First-principles data

PET-MAD-S 1.6 (machine-learned potential) gives YIrPtSi2 (yttrium iridium platinum silicide) (#129) an average volume per atom of 17 A^3/atom.
r2SCAN predicts that PdNi2Al3 intermetallic (#123) has an average volume per atom of 13 A^3/atom.
HSE06 predicts that Ga2Al2AsSb3 (Cm) has an average volume per atom of 27 A^3/atom.
PET-OMAD-S (machine-learned potential) predicts that Sr8Cd2In2SnSi3 (Fmm2) has an average volume per atom of 31 A^3/atom.
HSE06 predicts that ordered MgHfSb0.75As0.25 (#38) has an average volume per atom of 22 A^3/atom.
HSE06 gives ordered KTa0.5Nb0.5O3 (#225) an average volume per atom of 13 A^3/atom.
r2SCAN gives Rb2CaZn2S4 (rubidium calcium zinc sulfide) (#12) an average volume per atom of 25 A^3/atom.
PBEsol gives La2Ir2AlGa2 intermetallic (#8) an average volume per atom of 20 A^3/atom.
LDA predicts that TaIr5 (Cmmm) has an average volume per atom of 14 A^3/atom.
r2SCAN gives TlKS (Pnma) an average volume per atom of 30 A^3/atom.
PBEsol predicts that Ca2CuAgCoO2S2 (I-4m2) has an average volume per atom of 14 A^3/atom.
MACE-MPA-0 (machine-learned potential) gives ZrMn2V (P4/mmm) an average volume per atom of 14 A^3/atom.
r2SCAN gives Sc6Mn3AlGa2C3 (#12) an average volume per atom of 15 A^3/atom.
PBEsol gives Pt2Te (platinum telluride) (#194) an average volume per atom of 19 A^3/atom.
HSE06 predicts that chalcopyrite copper indium sulfide has an average volume per atom of 21 A^3/atom. Experimentally, it has a volume of 21.20 Å³/atom (diffraction).
PBEsol gives Os3As2 (osmium arsenide) (#164) an average volume per atom of 15 A^3/atom.
MACE-MPA-0 (machine-learned potential) gives YTi2Co3 (P4/mmm) an average volume per atom of 15 A^3/atom.
r2SCAN gives Hf2Sn intermetallic (#63) an average volume per atom of 21 A^3/atom.
PBEsol predicts that Ta2IrRu5Si4 (tantalum iridium ruthenium silicide) (#139) has an average volume per atom of 13 A^3/atom.
PBEsol predicts that Y8O3N (#21) has an average volume per atom of 20 A^3/atom.
PET-OMAD-S (machine-learned potential) gives PbSnSTe (#25) an average volume per atom of 29 A^3/atom.
PET-OMAD-S (machine-learned potential) predicts that Hf3RuCu2 (P4/mmm) has an average volume per atom of 16 A^3/atom.
PET-OMAD-S (machine-learned potential) predicts that In5N2PAs2 (#160) has an average volume per atom of 22 A^3/atom.
MACE-MPA-0 (machine-learned potential) predicts that Ta3WB4 (tantalum tungsten boride) (#8) has an average volume per atom of 11 A^3/atom.